Ca16Cr15MoO48 (space group P-1) / r2SCAN+U (remark: the magnetic order is undecided) / maximum local magnetic moment 2.15 Bohr magnetons / spontaneous magnetization 0.05 T / energy by which FM order is favored over the best competing order -10 meV per magnetic atom
hexagonal La23CoAl72 (space group P-6m2) / DFT-r2SCAN / atomic volume 22 Å³ per atom
Ruddlesden-Popper Ca4Ti3O10 / G0W0 with the Bethe-Salpeter equation (from r2SCAN) / calculated G0W0+BSE optical gap 3.99 eV / lowest G₀W₀-BSE excitation energy at Q = 0 4.03 eV / calculated exciton binding energy E_b accounted for in the optical band gap 0.39 eV
orthorhombic MoPt2 (space group Immm), (0 1 3)-oriented surface / RPBE / γ_surf 2.0 J m⁻²
trigonal Sr2AlGe3 (space group P3m1) / DFT-r2SCAN / average energy of a set of vacancies 0.49 eV
rhombohedral Zr8C4O3 (space group R-3m) / DFT-r2SCAN / ρ_calc 6.78 g/cm3 / decomposition energy (negative if stable) 15 meV atom⁻¹ / E_coh 7.38 eV atom⁻¹ / density of states at the Fermi level 0.31 per eV per atom
double perovskite Sr2AlTaO6 (space group Fm-3m) / DFT-r2SCAN / modulus of elasticity in shear 119 GPa / Young's modulus E 296 GPa
orthorhombic SrPbO3 (space group Pnma) / r2SCAN+rVV10 / atomic volume 15 Å³ per atom [measured: volume 14.54 Å³/atom (diffraction)]